Rb3TaS4 [P-421c] / r2SCAN+rVV10 / volume 32 Å³/atom
NaAlF4 [Cmcm], ion: Na, by: vacancy / the learned potential PET-MAD (on structures that it relaxed and DFT didn't) / migration barrier for Na by vacancies, by a learned potential 0.28 eV / migration barrier for Na by vacancies in all three directions, by a learned potential 3.32 eV
AuIn2 (C1) phase at In richness 0.25 / DFT (PBE) / spread of the work function 140 meV / mean surface stress 0.628 N/m
LaFeH7 [R3m] / HSE06 hybrid DFT / calculated least direct gap 3.53 eV
BAs, doped with 10^19.2 cm⁻³ Be, grown at 825 °C with anion share 1 and 10^0 bar of hydrogen, annealed at 575 °C / VASP (PBEsol) / log10 of the holes per cm³ 19.20 / acceptor level 0.0454 eV / supersaturation -0.231 eV
SrB4O7 [Pmn21], (111) surface / r2SCAN meta-GGA / surface energy 1.2 J/m2
tetragonal ordered LaSb0.2As0.8 (001) surface [P4/nmm, No. 129] / r2SCAN+rVV10 / surface energy 0.6 J/m2
NV⁻ in strained 3C-SiC (ε = (+1, +1, +1)%, [¹³C] = 3.55%, [²⁹Si] = 0.5%) / r2SCAN with broken-symmetry determinants / zero-spin state above the triplet 0.19 eV
rhombohedral cobalt oxyhydroxide [R-3m, No. 166] / r2SCAN+rVV10 / volume 8 Å³/atom; vs experiment: CoO2H (P63/mmc): volume 7.77 Å³/atom (diffraction)
CuGaSe2 with 10^20.2 nitrogen dopant atoms per cubic centimetre, synthesized at 950 °C with the anion share set to 0 and the copper share to 0.4 / our DFT code (r2SCAN) (remark: in holes, at the solubility limit) / log10 of the doping limit per cm³ 20.49
hexagonal Ba3ScTe2S3 (11-20) surface [P6_3/mcm, No. 193] / r2SCAN+rVV10 / surface energy 0.6 J/m2
fluorite-type lead dioxide / HSE06 hybrid DFT / calculated band gap 0.0 eV; vs experiment: PbO2 (β, P42/mnm): optical gap 1.7 eV
monoclinic Ga15AlO16(OH)16 [Pm, No. 6] / r2SCAN meta-GGA / volume 8 Å³/atom
SiO2(1 nm)/HfO2(2.2 nm)/MoC heterostructure whose capping plane includes 2 Y and whose contact plane includes 3 Ta and 1 Ti atoms / Tsu-Esaki tunnelling with the PBEsol/HSE06 barrier and PBEsol band mass / log10 of the gate leakage -6.71 A/cm²
rhombohedral ScGa2AlO6 [R3, No. 146] / HSE06 hybrid DFT / calculated least direct gap 6.06 eV / calculated band gap with spin-orbit coupling 5.98 eV
tetragonal SrAgSF (112) surface [P4/nmm, No. 129] / r2SCAN meta-GGA / surface energy 0.7 J/m2
orthorhombic Ge3O5F2 [Immm, No. 71] / r2SCAN+rVV10 / energy of formation -2.0 eV/atom
WSe2 (dopant: Nb, doping density: 10^20.6/cm³, growth: 1100 °C at anion share 0.8) / our DFT code (r2SCAN) (remark: in holes, at the solubility limit) / log10 of the doping limit per cm³ 21.03
tetragonal VReSi4 [P4/mmm, No. 123] / DFT (PBEsol) / volume 13 Å³/atom
cubic BeAl2S4 [Fd-3m, No. 227] / r2SCAN+rVV10 / density 2.78 g/cm³ / energy above competing phases 4 meV/atom / cohesive energy 4.63 eV/atom
orthorhombic Ac2MgO4 [Cmce, No. 64], element: O, temperature: 1200, vacancies: 2 / PET-MAD corrected by r2SCAN, by classical dynamics / activation energy of O's diffusion with 2% of its sites empty, in dynamics under a potential corrected by DFT 0.91 eV
rhombohedral RbLiTl2O4 [R3m, No. 160] / r2SCAN meta-GGA / volume 15 Å³/atom
orthorhombic ErRuSi (101) surface [Pnma, No. 62] / RPBE / adsorption energy of whole N2 in RPBE -0.79 eV
orthorhombic RuRh5AsP2 [Imm2, No. 44] / r2SCAN meta-GGA / net moment 0.0 μB/atom